Simulation summary

optB88-vdW//r²SCAN+rVV10 gives the reaction Si2Cl6 → Si2Cl5* + Cl* at a full inhibitor layer of (dimethylamino)trimethylsilane (bound by SiMe3(NMe2) → SiC5H14N* + ½ H2; 2.0 per nm²) on clean tungsten (110) surface (simulation cell cross-section 1.48 nm²) (remark: not checked against measurements; from a constrained structure, not a true saddle; the inhibitors move aside, over an unknown barrier; the top may be a constrained point on the way into the layer) a ΔE_TS (vs. separated reactants) of 0.77 eV and a change in transition-state energy on inhibition, inhibited minus uninhibited, most favourable site on each surface of 1.27 eV.

r²SCAN predicts that Ge (Fd-3m) with P on 3.12% of the Ge sites (1.4×10²¹ cm⁻³) (periodic array of neutral dopants, at the undoped r2SCAN lattice, no spin-orbit coupling, conduction band edge taken at L) (remark: not checked against measurements) has a doping-induced shift of the lowest level of the split conduction band edge of -0.355 eV, a CB-edge spectral weight in the lowest split level of 23 %, an energy shift on doping of the second-lowest component of the split conduction band minimum of -0.099 eV and a fraction of conduction-band-edge spectral weight in the second lowest of the split levels of 72 %.

r²SCAN + Boltzmann transport gives β-ZrSi (Cmcm, No. 63) (remark: this method missed its lab check) an electron-phonon resistivity at 295 K along [100] of 14.5 μΩ·cm, a b-axis phonon-limited resistivity at 295 K of 14.0 μΩ·cm, a ρ_ph along the c axis at 295 K of 10.9 μΩ·cm and a directionally averaged electron-phonon resistivity at 295 K of 12.9 μΩ·cm.

rev-vdW-DF2 gives CHCCHCO* → CCCHCO* + H* on Ru(10-11) (remark: this method missed its lab check) a forward activation barrier from the adsorbed reactant of 0.96 eV and an apparent activation energy relative to the gas-phase reactant of -4.28 eV.

r²SCAN+rVV10//rev-vdW-DF2 gives SiF2N(CH3)2/RuSi(110) (CsCl-type, Ru/Si-terminated) (remark: the same calculation in rev-vdW-DF2 missed its lab check) a ΔE_f (references: CH4(g), NH3(g), SiH4(g), HF(g), H2(g)) of -2.89 eV.

ωB97M-V//r²SCAN+rVV10 predicts that O2/α-cristobalite SiO2(101), surface groups: 2.4 OSiMe3 nm⁻² + 2.4 OH nm⁻² (0.61 intact molecules per nm²) (remark: not checked against measurements; one of several forms of this termination; at best metastable, as a reacted form is lower in r2SCAN+rVV10) has an adsorption energy, defined as E(adsorbate/surface) − E(surface) − E(free adsorbate) of -0.20 eV.

ωB97M-V/SMD//B3LYP-D4 gives wet-chemical scission of the organosilicate low-k model compound Si(CH3)3–OSiH3 at its Si–O bond by HF2⁻ plus NH4⁺ in aqueous medium (1 M pre-complexed etchant, +3 explicit H2O, direct reaction, no adduct formed) (remark: this method missed its lab check) an electronic energy of the pre-reaction complex with respect to the separated reactants of -20.0 kJ/mol, an electronic energy of the transition state relative to the separated reactants (Si-F forms, Si-O breaks and H transfer) of 24.8 kJ/mol and an electronic energy change from the isolated reactants to the product complex of -31.5 kJ/mol.

RPBE//rev-vdW-DF2 predicts that the reaction Ir(acac)(CO)2(g) → Ir(s) + 3/2 C2H4(g) + 4 CO(g) + 1/2 H2(g) (acac: acetylacetonate) (remark: this method missed its lab check, putting depositions too far uphill) has a reaction energy (electronic) of 4.14 eV, a thermodynamic driving force as ΔG of reaction at 200 °C, each gas at 1 bar of 0.07 eV, a thermodynamic driving force as ΔG of reaction at 300 °C, each gas at 1 bar of -0.68 eV and a thermodynamic driving force as ΔG of reaction at 400 °C, each gas at 1 bar of -1.42 eV.

ωB97M-V//ωB97X-D3(BJ) gives the gas-phase dissociation BCl3(py)⁻ → BCl2(py) + Cl⁻ (py: pyridine) (remark: not checked against measurements) an energy change on dissociation at 0 K of 1.50 eV.

RPBE predicts that Co at the Rh(111)/3C-SiC(111) coincidence interface with Si-terminated SiC (one solute per 0.75 nm² of interface, lattice-matched at 4:3 surface cells with a 30° twist, mismatch strain of 0.7% and 0.7% taken up by SiC) (remark: not checked against measurements; an idealized interface, with no sites tried inside the SiC) has a segregation energy at the preferred site with respect to the substitutional position in bulk Rh (negative = exothermic) of -0.01 eV.

r²SCAN gives an O atom (bonded to 2 In, 1 Ga and 1 Zn at 1.84 to 2.60 Å) in amorphous In-Ga-Zn oxide (In:Ga:Zn = 2:2:1) (defect-free, quenched sample 3) (remark: such values missed their lab check; a learned potential made the glass) a ¹⁷O quadrupolar coupling constant C_Q of -3.98 MHz and an EFG tensor asymmetry of 0.54.

rev-vdW-DF2//r²SCAN+rVV10 gives the reaction Hf(NMe2)4 → Hf(NMe2)3* + NMe2* (Hf(NMe2)4 = tetrakis(dimethylamido)hafnium) at a full inhibitor layer of 1-octanethiol (bound by OctSH → C8H17S* + ½ H2; 6.1 per nm²) on clean copper (111) surface (simulation cell cross-section 1.48 nm²) (remark: not checked against measurements; a structure isn't fully relaxed; a surface atom is drawn up, over an unknown barrier; from a constrained structure, not a true saddle; its electronic state is in doubt) a ΔE_TS (vs. separated reactants) of 3.35 eV and an activation energy from the adsorbed state of 3.80 eV.

PBEsol ΔSCF on r²SCAN geometries predicts that Al on Ga's site next to Al on Zn's site in InGaZnO4 (P2/m) (Ga and Zn ordered in rows, charge +1, atom: Al with 5 O at 1.79 to 2.22 Å, part of the defect) (remark: such values missed their lab check, which had only other elements) has an Al 2p core-level shift with respect to Al_Ga in the 0 charge state of 0.59 eV.

harmonic transition-state theory on r²SCAN+rVV10//rev-vdW-DF2 predicts that the reaction AlH(N(CH3)3)* → AlH* + N(CH3)3* on Al/Sc-terminated Al3Sc(111) (remark: the same calculation in rev-vdW-DF2 missed its lab check on barriers) has a log10(k_f/s⁻¹) at 200 °C of 7.4, a log10(k_f/s⁻¹) at 300 °C of 8.5, a log10(k_f/s⁻¹) at 400 °C of 9.2 and a common logarithm of the rate constant of the back reaction in s⁻¹ per site, at 300 °C and unit coverages of 7.8.

r²SCAN predicts that W diffusing by the vacancy mechanism in V2N (P-31m, No. 162) (substitutional on the V site, paired with a V vacancy, chemical potentials limited by the elemental phases or spontaneous vacancy formation, competing compounds neglected) (remark: this method missed its lab check; a lower path may be missing; diffusion in real samples may be far faster) has an activation energy of diffusion with equilibrium vacancies, V-rich of 5.92 eV and an activation energy of diffusion with equilibrium vacancies, N-rich of 4.28 eV.

PBEsol + defect scattering theory predicts that a Ru_Ni center in NiAl (Pm-3m, No. 221) (remark: not checked against measurements) has a specific residual resistivity (dilute limit) of 5.81 μΩ cm per at.%.

LAK on r²SCAN geometries predicts that an O atom (bonded to 2 Ga and 2 Zn; 3.70 Å from the defect) at interstitial H (charge -1; as a hydroxyl; nearest metals Ga at 2.4 Å, Ga at 2.4 Å, Ga at 2.5 Å, In at 2.7 Å and In at 2.9 Å) in amorphous In-Ga-Zn oxide (In:Ga:Zn = 1:4:1) (remark: such values missed their lab check; a learned potential made the glass; metals trap two of the electrons, and in HSE06 such forms are almost never as stable as charge +1; includes a lasting rearrangement of the glass) has a ¹⁷O quadrupolar coupling constant C_Q of -2.30 MHz.

LAK on r²SCAN geometries predicts that an O atom (bonded to 1 Ga and 3 Zn; to 1 Ga and 2 Zn without the defect; 3.30 Å from the defect) at interstitial H (charge +1; as a hydroxyl; nearest metals Ga at 2.4 Å, Ga at 2.4 Å, Ga at 2.9 Å, Ga at 3.1 Å and Ga at 3.7 Å) in amorphous GaZnO_x (Ga/Zn = 1/1) (remark: such values missed their lab check; a learned potential made the glass; the sign means little, as η is near 1) has a ¹⁷O quadrupolar coupling constant C_Q of -2.83 MHz.

r²SCAN-D4//ωB97X-D3(BJ) gives the gas-phase ion-pair formation e⁻ + AlH2Ph → AlH2⁺ + Ph⁻ + e⁻ (remark: not checked against measurements) a 0 K thermochemical limit for the reaction of 10.09 eV.

r²SCAN+rVV10 predicts that the etch step (*Si)2SiCl2 + HCl(g) → (*Si)SiCl3 + *SiH (HCl breaking the Si-Si back bond; once the site has reacted with 1 HCl) on Si(100)-(2×1), with one H on each dimer atom (1.18 nm² cell) (remark: not checked against measurements) has an initial-state adsorption energy E_ads (negative values indicate binding) of -0.16 eV and an energy of reaction at the most stable site found, referenced to the separated reactants of -0.60 eV.

Experiment gives LiRhGa2 (Fm-3m) a = 6 Å (single crystal, 295 K, single-crystal X-ray diffraction). RPBE gives Heusler LiRhGa2 a lattice parameter a of 6.1358 Å.

CCSD(T)//ωB97X-D3(BJ) gives the gas-phase reaction e + ZrCl(OH)2 → Zr(OH)2 + Cl⁺ + 2e (remark: not checked against measurements; a ground state's spin is unsure) a 0 K thermochemical limit for the reaction of 18.38 eV.

r²SCAN gives crystalline Si3Ge (P-4m2) with 7.5×10²⁰ cm⁻³ of Te impurities at 6.25% Ge-site occupancy (ordered alloy, neutral dopants in a periodic supercell, undoped r2SCAN lattice parameters, without SOC) (remark: not checked against measurements) a no. of mobile electrons per dopant atom of 2.

r²SCAN gives the interstitial Frank partial in BAs (F-43m, No. 216) (Burgers vector 1/3⟨111⟩, line along ⟨110⟩, fault plane (111), core structure: 5/7 ring, with every atom fourfold, dipole array with cores 17 Å apart) (remark: not checked against measurements; the cell has little or no gap, so it may not be converged) a lower end of the bond-angle range at the As core of 84 deg and a widest bond angle at the arsenic core of 138 deg.

ωB97X-D3(BJ) gives the transition state of the gas-phase ligand exchange SiCl(CH3)3 + SiH3N(CH3)2 → SiCl(CH3)2(N(CH3)2) + SiH3CH3 (S = 0 pathway) a breaking silicon–carbon bond distance of 2.35 Å, a Si–C Mayer BO (bond being broken) of 0.44, a breaking silicon–nitrogen bond distance of 1.89 Å, a Si–N Mayer BO (bond being broken) of 0.69, a forming Si–N bond length of 1.84 Å and a MBO of the forming Si–N bond of 0.76.

HISS gives O vacancy near the amorphous HfO2/amorphous InGaZnO4 interface (site in the amorphous InGaZnO4 film, 4.0 Å off interface 1, CN = 3 (Ga)) (remark: one site in one model; includes a wider rearrangement of the stack; not converged with the cell's size; a lower structure may be missing; the same calculation in HSE06 missed its lab check) an effective electron correlation energy, U_eff, of the defect in charge state +1 of -1.60 eV.

r²SCAN predicts that As on Ti's site in cubic SrTiO3 (Pm-3m) has a Bader charge of the As atom in charge state +1 of 2.89 e.

scalar-relativistic LDA gives a single gas-phase pair of neutral V and Hf atoms (lowest electronic state found, unrestricted calculation) (remark: unlike r2SCAN's) a net number of unpaired electrons at 1.5 Å of 3.

optB88-vdW on rev-vdW-DF2 geometries gives an ordered monolayer of the sulfonic acid C8H18O3S (R-SO3H → RSO3* + H*, R = octyl, H* on a surface anion) on bare (-111)-oriented monoclinic HfO2 surface (grafting density 4.58 molecules/nm², 2 per simulation cell) (remark: this kind of calculation missed its lab check; such changes were mostly too negative) a vacuum level shift ΔE_vac on coating, excluding band bending of -0.68 eV.

HISS predicts that O vacancy near the amorphous HfO2/amorphous SiO2 interface (5.4 Å into the amorphous SiO2 from interface 1, total charge +1, reaction: Si-H-Si → Si-Si + H on a nearby anion) (remark: one path at one site in one model; not checked against measurements) has a forward reaction barrier of 2.30 eV, a reverse energy barrier of 2.45 eV and an energy difference between final and initial states, E_f − E_i of -0.15 eV.

HSE06 on r²SCAN geometries gives R3m-phase InGaZnO4 doped on the Ga site at Zr/(Zr + Ga) = 11.1 at.% (1.4×10²¹ Zr atoms/cm³) (crystal with separate Ga and Zn layers, neutral dopants in a periodic supercell, undoped r2SCAN lattice parameters, without SOC) (remark: this method missed its lab check) a free-carrier optical mass for light polarised along c (rigid-band host, equal electron concentration) of 0.534 m_0 and an in-plane (⊥ c) electron optical mass for the rigid-band host at equal carrier concentration of 0.424 m_0.

transition-state theory on rev-vdW-DF2//r²SCAN+rVV10 predicts that the reaction C6H5S* + H* → PhSH at a full inhibitor layer of benzenethiol (bound by PhSH + NH2* → C6H5S* + NH3; 3.4 per nm²) on amorphous Si3N4 film surface with NH2 and NH site densities of 4.3 and 4.3 nm⁻², respectively (simulation cell cross-section 1.16 nm²) (remark: r2SCAN+rVV10 missed its lab check on layers' densities and losses; from a constrained structure, not a true saddle; its edge-sharing tetrahedra may be unusually reactive; one patch of a glass that a learned potential made; the slab has a lower form; with estimated vibrations) has an Arrhenius E_a of the forward reaction at 250 °C of 2.72 eV, a log10 of the forward rate constant in s⁻¹ at 250 °C of -12.7 and a base-10 logarithm of the reverse rate coefficient in s⁻¹ at 250 °C of 11.5.